First-principles data

We ran LDA on the (0 1 0) surface of Pb2ZrTiO6 (PZT 50/50) (Amm2, #38) (12.0 Å slab) and found that its electron affinity is 3.53 eV. When the (1 1 0) surface of InN (indium nitride) (F-43m, #216) (3.5 Å slab) is calculated with optB88-vdW, the electron affinity is 4.30 eV. Experiment gives InN (P63mc) an electron affinity of 5.8 eV. When the (11-20) surface of AlGa2N3 (P3m1, #156) (4.8 Å slab) is calculated with WC, the electron affinity is 4.09 eV. We ran PBEsol on the (0 0 1) surface of B1 potassium chloride (9.4 Å slab) and found that its electron affinity is 1.22 eV. Measurements on KCl (Fm-3m) find an electron affinity of 0.4 eV. We ran PBEsol on the (11-20) surface of SnCd2Se2Te (P3m1) (8.4 Å film) and found that its electron affinity is 4.13 eV. We ran SCAN on the (0 0 1) surface of ordered Ge0.5Si0.5O2 (P2_1/c, #14) (7.1 Å slab) and found that its electron affinity is 4.03 eV. When the (11-20) surface of AsBeGeP (R3m, #160) (3.8 Å slab) is calculated with LDA, the electron affinity is 4.64 eV. We ran HSE06@PBE on the (11-20) surface of Cd3Se2Te (P3m1, #156) (9.0 Å slab) and found that its electron affinity is 4.11 eV. We ran HSE06 on the (1 1 0) surface of cubic sodium bismuthide (10.8 Å slab) and found that its electron affinity is 3.10 eV. We ran r2SCAN on the (1 1 1) surface of antifluorite potassium sulfide (4.2 Å slab) and found that its electron affinity is 0.89 eV. We ran PBE on the (1 1 0) surface of zinc-blende aluminum arsenide (16.2 Å slab) and found that its electron affinity is 4.29 eV. Experimentally, AlAs (F-43m) has an electron affinity of 3.5 eV (approximate value). We ran HSE06@PBE on the (0001) surface of alpha-quartz silica (12.7 Å slab) and found that its electron affinity is 4.03 eV. Measurements on SiO2 (phase not stated) find an electron affinity of 0.9 eV. We ran r2SCAN+rVV10 on the (1 1 0) surface of indium antimonide-I (4.6 Å slab) and found that its electron affinity is 3.70 eV. When it is measured, the electron affinity is 4.59 eV (single crystal, (110) face, photoelectric threshold minus gap). When the (11-20) surface of alpha-germanium telluride (6.3 Å slab) is calculated with PBE, the electron affinity is 4.32 eV. Experimentally, GeTe (R3m) has an electron affinity of 4.2 eV (2e+20 carriers per cm³, from Al-Al2O3-GeTe junction, tunnelling). We ran r2SCAN on the (1 0 0) surface of InLi2O4Sc (I-4m2, #119) (10.6 Å slab) and found that its electron affinity is 2.30 eV. When the (0 0 1) surface of LiAlO2 (lithium aluminate) (P4_12_12, #92) (9.4 Å slab) is calculated with LAK, the electron affinity is 2.25 eV. We ran vdW-DF-cx on the (11-20) surface of Ga3P2As (P3m1) (5.9 Å film) and found that its electron affinity is 4.77 eV. We ran PBE on the (11-20) surface of CdS3Sn (R-3, #148) (6.6 Å slab) and found that its electron affinity is 4.79 eV. We ran LDA on the (10-10) surface of 4H-silicon carbide (slab thickness 8.0 Å, H-passivated) and found that its electron affinity is 2.46 eV. We ran PBE+D3(BJ) on a nanosheet of BiSb5Te9 (Cm, #8) (thickness 1 layer) and found that its electron affinity is 4.19 eV. We ran HSE06@PBE on the (1 1 0) surface of SnS2 (tin disulfide) (I-42d, #122) (9.7 Å slab) and found that its electron affinity is 4.60 eV. When SnS2 (P-3m1) is measured, the electron affinity is 4.16 eV (single crystal, 300 K, slight surface contamination, possible band bending, XPS and IPES). When the (11-20) surface of Hg2S4SeZn3 (R3m, #160) (4.0 Å slab) is calculated with PBEsol+D3, the electron affinity is 3.58 eV. We ran r2SCAN on a sheet of WSSe (P-3m1) (3 layers) (remark: doubtful) and found that its electron affinity is 3.61 eV. When the (11-20) surface of ordered AlP0.75As0.25 (R3m, #160) (7.9 Å slab) is calculated with HSE06, the electron affinity is 4.07 eV. We ran PBE on the (1 0 0) surface of ordered PbS0.8Se0.2 (C2/m, #12) (18.5 Å slab) and found that its electron affinity is 3.88 eV. When the (110) surface of zinc-blende ZnS (F-43m) (3.8 Å film) is calculated with HSE06+D3(BJ), the electron affinity is 2.77 eV. As measured, it has an electron affinity of 3.8 eV ((110) face, photoemission ionisation energy minus band gap). When the (100) surface of Sr2HfTiO6 (I4/m) (5.5 Å film) is calculated with LDA, the electron affinity is 2.05 eV. We ran PBE on the (0001) surface of hexagonal diamond Si (P63/mmc) (6.3 Å film, hydrogen-capped) and found that its electron affinity is 3.56 eV. We ran PBE on a nanosheet of BiSb3Se2Te4 (remark: doubtful) and found that its electron affinity is 4.28 eV. We ran r2SCAN on the (1 0 0) surface of PbSeSnTe (P4/nmm, #129) (4.4 Å slab) and found that its electron affinity is 3.46 eV. We ran optB86b-vdW on a nanosheet of GeP (germanium phosphide) (C2/m, #12) (thickness 1 layer) and found that its electron affinity is 4.08 eV. When the point defect v_Se^0 in a sheet of GaSe (gallium selenide) (supercell size: 36 atoms) is calculated with PBEsol, the electron affinity is 4.63 eV.